Computed values

compound & space group & case & theory & remark & result & measured \\
\hline
IrCuZn6 & Pmm2 & - & LDA & - & density of states within about 0.2 eV of the Fermi level 0.293 states/eV per atom & - \\
Hf5W4 & P-3m1 & - & r²SCAN & doubtful: it includes the strain energy of another functional's geometry & formation energy 0.14 eV/atom & - \\
PbZn6S7 & R3m & fixed CdZn6S7 cell & r²SCAN & - & calculated smallest direct gap 1.485 eV & - \\
Ti6RuTeSe & P-62c & - & r²SCAN & - & formation energy -0.58 eV/atom & - \\
Sr2Cr3As2O2 & I4/mmm & FM & HSE06 & - & magnetic moment 1.12 μB/atom & - \\
CoPt2Ni9 & P-3m1 & biaxially strained by -1% in the (0001) plane & PET-OMat-S (machine-learned potential) & - & energy relative to the unstrained cell 3.130 meV/atom; mean in-plane stress, positive in tension -4.363 GPa & - \\
Hg2ZnSSe2 & Cmc21 & - & PET-MAD-S 1.6 (machine-learned potential) & - & shear modulus (Hill average) 18.10 GPa; Young's modulus (Hill average) 48.87 GPa; Poisson's ratio (Hill average) 0.350; longitudinal speed of sound in a polycrystal 3.345 km/s; transverse speed of sound in a polycrystal 1.607 km/s; elastic Debye temperature 181.7 K & - \\
alpha-magnesium sesquicarbide & - & - & PBEsol & - & formation energy 0.17 eV/atom & formation enthalpy = 80 kJ/mol (298 K) \\
BaPbBi2 & Cmcm & - & PBEsol & - & volume 35.0 Å³/atom & - \\
Ga2Al3BAs6 & Cm & biaxially strained by +1.2% in the (010) plane & M08-SO & - & calculated band gap 3.37 eV & - \\
magnesium orthogermanate & I-42d & - & HSE06+BSE & - & refractive index at 589 nm with excitons 1.782 & Mg2GeO4 (Fd-3m): refractive index = 1.769 (powder, at 589 nm, grain immersion in white light) \\
TiTaNiSi5 & P4/mmm & - & HSE12 & - & density of states within about 0.2 eV of the Fermi level 0.305 states/eV per atom & - \\